When MnFeCo3Ni3 [P4mm] (+4.5% uniaxial strain along [001]) is calculated with PBEsol, the atomic volume is 10.7 A^3/atom.

We ran vdW-DF on Ni7Al2Ga2 [P-6m2] (on the lattice of Ni7Al2Si2) and found that its calculated VBM–CBM gap is 0.00 eV.

When ZrSi2 [Cmcm] (-1% biaxial strain in the (001) plane) is calculated with PBEsol, the atomic volume is 16.1 A^3/atom. In experiments on unstrained ZrSi2 (Cmcm), the volume is 16.71 Å³/atom (diffraction).

We ran BLYP on layered LiCoO2 ((11-20) biaxial strain, ε = -1%) and found that its atomic volume is 8.4 A^3/atom. When unstrained LiCoO2 (R-3m) is measured, the volume is 8.06 Å³/atom (diffraction).

We ran PBEsol+D3(BJ) on Li4Au2SnPb [R3m] and found that its electronic DOS in a window of about ±0.2 eV centered on the Fermi energy is 0.258 states/eV per atom.

We ran r2SCAN on rock-salt InN and found that its atomic volume is 12.6 A^3/atom. When InN (P63mc) is measured, the volume is 15.39 Å³/atom (diffraction).

When orthorhombic O2 Si1 [Cmce, orthorhombic] is calculated with rigid-ion Morse (force field), the atomic volume is 17.6 A^3/atom. Experimentally, O2 Si1 (P3221) has a volume of 12.56 Å³/atom (diffraction).

When ferroelectric LiNbO3 is calculated with PBEsol, the wavenumber of the lowest-lying optical phonon at the Brillouin zone centre (negative if imaginary) is 148.5 cm-1, the one-third of the trace of the high-frequency dielectric tensor is 5.483, the directionally averaged long-wavelength refractive index is 2.341 and the optical anisotropy Δn (ne − no) is -0.036. Experiment gives it an electronic permittivity of 4.5 (single crystal, at 1060 nm, square of refractive index at 1.06 um), a refractive index of 2.15 (at 1300 nm) and a size of the birefringence of 0.0898 (single crystal, at 650 nm).

When rock-salt LaS [Fm-3m] is calculated with r²SCAN+rVV10, the atomic volume is 25.2 A^3/atom. When LaS (Fm-3m) is measured, the volume is 24.24 Å³/atom (diffraction).

When monoclinic ordered Hf0.5Zr0.5TaS4 [P2/m, monoclinic] (-1% axial strain in the [010] direction) is calculated with PBE+D3(BJ), the largest S–ligand distance in the first coordination shell is 2.551 angstrom and the mean lateral strain ε_lat is 0.157 %.

When monoclinic Cd1 Li2 O4 Si1 [C2/m, monoclinic] ((001) biaxial strain, ε = +2.4%) is calculated with PBE, the E_strained − E_unstrained is 6.888 meV per atom and the mean in-plane stress σ∥ (positive = tensile) is 4.304 GPa.

When Na2YAuCl6 [Fm-3m] is calculated with PBE, the direction-averaged hole mass mh (harmonic mean) is 0.825 m₀.